Simulation summary

r²SCAN+rVV10 run on orthorhombic SrCaSn (space group Pnma) finished: shear elastic modulus = 22 GPa, elastic modulus = 54 GPa
HSE06 run on rhombohedral SrBON (space group R3c) finished: formation energy per atom = -2.02 eV/atom
r2SCAN run on orthorhombic YScSiS (space group Cmcm) finished: E_surf for the lowest-energy termination of the most easily formed face = 0.55 J/m², work function of the most stable termination of the lowest-energy surface = 2.59 eV
r2SCAN run on orthorhombic BaMg2O3 (space group Immm), (105) surface finished: surface energy σ = 1.12 J/m²
r²SCAN+rVV10 run on Ruddlesden-Popper Ba2SnO4 (space group I4/mmm) finished: magnetization M = 0.00 Bohr magnetons per atom
r2SCAN run on orthorhombic Al2Si2O7 (space group Aea2) finished: magnetization M = 0.00 Bohr magnetons per atom
BEEF-vdW run on Cs5Ba4Nb4O16 (space group Cmmm), compare: mixture (remark: relaxed again to a b axis 19% longer than its try's) finished: DFT formation energy E_form (BEEF-vdW) = -2.521 eV/atom, Bayesian error estimate for the energy of formation (BEEF-vdW) = 0.267 eV/atom, spread in the energy relative to the mixture of competing phases = 27 meV/atom, fraction of ensemble samples in which its formation from the competing phases is energetically favourable = 0.00 %
r²SCAN+rVV10 run on tetragonal La2Ru (space group I4/mmm) finished: formation energy per atom = -0.15 eV/atom
r2SCAN run on tetragonal Ba8O7(O2) (space group I4/mmm) finished: magnetization M = 0.00 Bohr magnetons per atom
DD-r²SCANH with spin-orbit coupling run on rhombohedral MgTiGe3O9 (space group R-3) finished: DD-r2SCANH minimum direct gap minus fundamental gap = 0.21 eV
r²SCAN+rVV10 run on ilmenite-type KSbO3 finished: shear elastic modulus = 38 GPa, elastic modulus = 99 GPa
HSE06 run on orthorhombic KCuO2 (space group Cmcm) finished: theoretical lowest direct bandgap = 3.36 eV
HSE06 run on tetragonal NaVO3 (space group P4mm) finished: theoretical E_g = 1.17 eV [experiment: NaVO3 (C2/c): band gap 3.1 eV (powder, 295 K, diffuse reflectance)]
band alignment in G0W0 (on r²SCAN's bands) run on triclinic Na3LuY2(P2S6)3 (space group P1), (0001) surface finished: ionization energy (G0W0) = 8.07 eV, EA (G0W0, most stable surface) = 3.81 eV
HSE06 run on orthorhombic CaMgO2 (space group Pnma) finished: theoretical E_g = 4.98 eV
r2SCAN run on zinc blende ZnS (space group F-43m) finished: ρ = 4.13 g cm⁻³, formation energy with respect to competing phases = -599 meV/atom, atomisation energy per atom = 3.19 eV/atom [experiment: density 4.088 g/cm³ (cubic, single crystal, 298 K), cohesive energy 609 kJ/mol (zinc blende)]
PBEsol run on orthorhombic MoOsB2 (space group Imm2) finished: bulk modulus K = 332 GPa
r²SCAN+U run on monoclinic Ti2WO7 (space group C2/m) finished: average volume per atom = 12.7 Å³/atom
r2SCAN run on rhombohedral Zn3IO6 (space group R3), (21-31) surface (remark: perhaps lowered by a distortion) finished: surface energy σ = 0.68 J/m²
HSE06, of the electrons alone, at long wavelengths run on orthorhombic MgZr2O5 (space group Cmcm) finished: double refraction = 0.070, optical index n = 1.878
r2SCAN run on CuHg2BS4 (space group I-4) finished: ρ = 6.53 g cm⁻³, formation energy with respect to competing phases = 35 meV/atom, atomisation energy per atom = 3.15 eV/atom
r²SCAN+rVV10 run on CsAsS2 (space group C2/m) finished: bulk modulus K = 17 GPa
r2SCAN run on rhombohedral Bi6SeO12 (space group R-3) finished: shear elastic modulus = 18 GPa, elastic modulus = 49 GPa
r²SCAN+rVV10 run on SrMgTe2 (space group I4/mcm) finished: average volume per atom = 30.5 Å³/atom